Computed values

tetragonal LaCo3Al3 intermetallic [P4/nmm, No. 129] | r²SCAN | formation energy from the elements: -0.4 eV per atom
orthorhombic ordered Cu2Te2.5Se0.5 [Pmmn, No. 59] | r2SCAN+rVV10 | bulk modulus B_0: 62 GPa
tetragonal strontium copper oxide (SrCu2O4) [P4/mnc, No. 128] | HSE | formation energy from the elements: -1.2 eV per atom
trigonal Mg4In4SiTe12 [P3, No. 143] | r2SCAN+rVV10 | formation energy from the elements: -0.6 eV per atom
Tl2WO6 [P321] | r²SCAN | clamped-ion permittivity ε_∞ computed with the r2SCAN functional: 6.74
monoclinic In2(CN2)3 [C2/m, No. 12] | r²SCAN | formation energy from the elements: 0.0 eV per atom
lithiated spinel LiVO2 | r²SCAN | bulk modulus B_0: 144 GPa
monoclinic lutetium hafnium nitride (Lu6Hf3N10) [C2/m, No. 12] | r²SCAN | volumetric mass density: 11.31 g/cm^3 | cohesive energy E_c: 6.87 eV per atom
tetragonal nickel zinc carbide (Ni6Zn2C) [P4/mmm, No. 123] | r²SCAN (remark: the magnetic order is undecided) | largest local moment: 0.20 μ_B | saturation magnetization: 0.00 T | Fermi-level spin polarization magnitude: 0.00 % | ferromagnetic stabilization energy relative to the lowest competing magnetic order: -3 meV per magnetic atom
orthorhombic strontium oxide (SrO2) [Pnma, No. 62] | r2SCAN+rVV10 | mean atomic volume: 15 A^3/atom; vs expt.: SrO2 (I4/mmm): volume 13.76 Å³/atom (diffraction)
rhombohedral PrClF2 [R-3m, No. 166] | r2SCAN+rVV10 | mean atomic volume: 18 A^3/atom
CdZnGe2As4 [I-4] | r²SCAN | net magnetic moment μ: 0.0 Bohr magnetons per atom
tetragonal tantalum molybdenum silicide (TaMo3Si8) [P4/mmm, No. 123] | r²SCAN | formation energy from the elements: -0.4 eV per atom
trigonal tungsten aluminum germanide (WAlGe) [P3212, No. 153], (11-21) facet | r²SCAN | surface energy: 1.9 J m-2
tetragonal Hf2Ni intermetallic [I4/mcm, No. 140], (332) facet, spin-restricted | r²SCAN | work function φ: 4.0 eV
tetragonal YHf2Re6 intermetallic [I41/amd, No. 141], (211) facet | r²SCAN | surface energy: 2.9 J m-2
orthorhombic titanium rhenium oxide (TiRe2O6) [Pbcn, No. 60] | r2SCAN+U | formation energy from the elements: -2.2 eV per atom
tetragonal praseodymium nickel antimonide (Pr4NiSb4) [P-4m2, No. 115] | r²SCAN | formation energy from the elements: -1.3 eV per atom
GeO2 [Cm] | r²SCAN (remark: without LO-TO splitting) | ω_max(Γ): 904 1/cm; vs expt.: GeO2 (rutile, P42/mnm): highest zone-centre phonon 870 cm⁻¹ (single crystal, nonpolarized backscattering Raman)
triclinic TlMg7RhSn15O40 [P1, No. 1] | HSE | net magnetic moment μ: 0.0 Bohr magnetons per atom
hexagonal Na2Ba4C12H7 [P-6m2, No. 187] | r2SCAN+rVV10 | formation energy from the elements: -0.3 eV per atom
Ba3TaF11 [Cmcm] | r2SCAN+rVV10 | mean atomic volume: 14 A^3/atom
Bi4Si3S12 [I-43d] | HSE | theoretical direct gap E_g^dir: 2.54 eV | theoretical band-gap energy (incl. SOC): 1.84 eV
Ni2Pd4Pt3 [I4mm] | r²SCAN | Fermi-level spin polarization magnitude: 49 % | ferromagnetic stabilization energy relative to the lowest competing magnetic order: 6 meV per magnetic atom
scheelite-type CaMoO4 [I41/a, No. 88], ion: H, by: interstitial, directions: 3 | a learned potential (on structures that it relaxed and DFT didn't) | energy barrier for interstitial hydrogen migration in three dimensions from a machine-learned interatomic potential: 0.68 eV
orthorhombic Sr2SbO2(PO4) [Cmc21, No. 36], (130) facet | G0W0 from r2SCAN, with the vacuum from r2SCAN | IP (G0W0, most stable surface): 6.50 eV | G0W0 electron affinity: 1.46 eV
monoclinic neodymium yttrium tantalum oxide (NdY2Ta3O12) [C2/c, No. 15], (010) facet, against: SiC | HSE06, as a correction to r2SCAN (remark: 4f levels left out) | HSE06 ionization potential: 8.45 eV | depth of the HSE06 conduction band minimum below the vacuum level: 2.76 eV
monoclinic ZrTiFeNiSb2 [P21/m, No. 11] | r2SCAN+rVV10 | bulk modulus B_0: 121 GPa
2H-CuAlO2 [P63/mmc, No. 194] | HSE | theoretical direct gap E_g^dir: 3.94 eV | volumetric mass density: 5.11 g/cm^3 | energy relative to the most stable decomposition products: -35 meV atom⁻¹; vs expt.: CuAlO2 (rhombohedral, R-3m): density 5.104 g/cm³ (X-ray)
ZnSnGeO5 [Pnnm] | HSE | theoretical direct gap E_g^dir: 2.81 eV | theoretical band-gap energy (incl. SOC): 2.64 eV
trigonal Sc18Hf4Zn41 intermetallic [P3, No. 143] | r²SCAN | volumetric mass density: 6.46 g/cm^3 | energy relative to the most stable decomposition products: 22 meV atom⁻¹ | cohesive energy E_c: 2.88 eV per atom | DOS(E_F): 0.56 per eV per atom
orthorhombic Hf10Ge4Si8SbTe [Pmm2, No. 25] | r²SCAN | volumetric mass density: 9.85 g/cm^3 | energy relative to the most stable decomposition products: 30 meV atom⁻¹ | cohesive energy E_c: 5.76 eV per atom | DOS(E_F): 0.32 per eV per atom